Simulation summary

a Ge2N2O(010) slab (Cmc21) (11.7 Å film) was studied in DFT-PBE, where its ionization potential equals 6.62 eV. a PbSbS2Br(100) slab (C2/m) (13.7 Å film) was studied in DFT-PBEsol, where its specific surface energy equals 0.22 J m⁻². CoMn intermetallic (Pm-3m) was studied in DFT-PBE, where its N(E) within ~0.2 eV of E_F equals 0.861 states/eV per atom, its mean Fermi velocity ⟨v_F⟩ equals 3.038 10⁵ m/s, its spin polarization P close to the Fermi level equals 81.07 % and its largest atomic spin magnetic moment equals 2.669 Bohr magnetons. When bulk ZrO2 (P21/c) is measured, the band gap is 5.3 eV. a monoclinic ZrO2(010) slab (7.8 Å film) was studied in DFT-HSE06 (remark: doubtful: the cell's symmetry or starting geometry may have kept it from a lower structure), where its calculated band gap equals 3.12 eV. Br substituting for Se (site 4 of 5) in Cd6SSe5 (Cm) (1 in 15) was studied in DFT-PBE, where its lattice parameter along the a axis equals 16.21 Å, its cell parameter along the b axis equals 4.377 Å, its unit-cell parameter c equals 10.44 Å, its average bond length at the dopant site (4 nearest neighbors) equals 2.953 Å and its change in average atomic volume equals 1.861 %. a 2H-AlP(10-10) slab (6.7 Å film) was studied in BLYP (remark: doubtful: it includes the strain energy of another functional's geometry), where its specific surface energy equals 0.67 J m⁻². When bulk ZnGeN2 (Pna21) is measured, the band gap is 3.3 eV (approximate value). a ZnGeN2(11-20) slab (P3m1) (9.6 Å film) was studied in DFT-PBE (remark: doubtful: the gap is so narrow that the bands may be crossed or inverted), where its calculated band gap equals 0.04 eV. Experimentally, CoFe (Pm-3m) has a volume of 11.66 Å³/atom (diffraction). B2 CoFe (Pm-3m) was studied in DFT-PBEsol, where its volume per atom equals 11.0 Å³/atom. A (111) film of Co (about 8 Å thick, with Ni for the outermost Co) was studied in PBE+rVV10L, where its magnetic moment per atom equals 1.17 μB/atom. Al5InP4As2 (Cm) was studied in MACE-MPA-0 (machine-learned potential), where its B_0 equals 87 GPa. A neutral Si(Sn) center in ordered Sn0.5Si0.5O2 (Cmmm) (24-atom cell, from the pure elements) was studied in DFT-r2SCAN (remark: doubtful), where its energy of formation equals -2.56 eV. The (001) surface of C54 TiSi2 (Fddd) (4.3 Å film) was studied in DFT-PBEsol, where its specific surface energy equals 2.07 J m⁻². AlGa3SbAs3 (R3m) was studied in DFT-r2SCAN, where its density equals 4.979 g/cm³, its ⟨d_NN⟩ equals 2.492 Å, its lattice parameter along the a axis equals 8.190 Å, its unit-cell parameter c equals 10.04 Å, its avg. distance from Al to its 4 NNs equals 2.507 Å and its avg. distance from Ga to its 4 NNs equals 2.510 Å. Within DFT-HSE06, a neutral V(S) center (site 2 of 3) in a sheet of ordered As2S1.5Se1.5 (30-atom cell) (remark: doubtful) is found to have an electron affinity (EA) of 4.15 eV. Within DFT-PBEsol, an ordered Si1.5Ge0.5C(100) slab (I-4m2) (9.7 Å film) is found to have a N(E) within ~0.2 eV of E_F of 0.132 states/eV per atom. η-carbide-type Zr4Pd2O was studied in RPBE (remark: doubtful: it includes the strain energy of another functional's geometry), where its ΔH_f equals -1.13 eV atom⁻¹. A neutral Si(Ti) center in titanium iridium silicide (TiIrSi) (Pnma) (24-atom cell) was studied in DFT-PBE (remark: doubtful: the average over energy may be far from the value at the Fermi level itself, and can even change the other way), where its N(E) within ~0.4 eV of E_F equals 0.632 states/eV per atom. Within SevenNet-0 (machine-learned potential), a neutral V(Li) center in lithium barium gallium telluride (Li3BaGaTe4) (P-43m) (36-atom cell, from the pure elements) is found to have an energy of formation of 0.21 eV. Within DFT-PBE, the (11-20) surface of NbAl intermetallic (P-6m2) (7.3 Å film) is found to have a specific surface energy of 1.83 J m⁻². A neutral Mg vacancy (site 1 of 2) in MgZn2O3 (Cm) (36-atom cell) was studied in DFT-r2SCAN, where its net μ_spin per cell equals 2 Bohr magnetons and its largest atomic spin magnetic moment equals 0.295 Bohr magnetons. Within DFT (LDA), a Bi(Sn) center in hafnium tin oxide (HfSnO4) (Pmn21) (1 in 4) is found to have an energy of substitution of 2.87 eV. A sheet of 1T-TiSe2 (2 layers) was studied in DFT-PBE, where its N(E) within ~0.2 eV of E_F equals 0.279 states/eV per atom. Within RPBE, a (001) film of hafnium oxide (HfO2) (about 8 Å thick, with W for the outermost Hf) is found to have an electron affinity (EA) of 3.36 eV. Within DFT-PBEsol, the (010) surface of Sc3InN4 (C2/m) (6.4 Å film) is found to have an ionization potential of 4.20 eV.